How well do first-principles methods describe CsGdCdTe3 (Cmcm)?

Volume
- expt.: 37.29 Å³/atom (293 K, diffraction)
- calculated, PBE+U: 39.73 Å³/atom
- calculated, PBE: 39.68 Å³/atom
- calculated, r²SCAN+rVV10: 37.3 Å³/atom

Density
- expt.: 5.829 g/cm³ (orthorhombic, calculated from X-ray cell)
- calculated, PBE: 5.48 g/cm³
- calculated, r²SCAN+rVV10: 5.83 g/cm³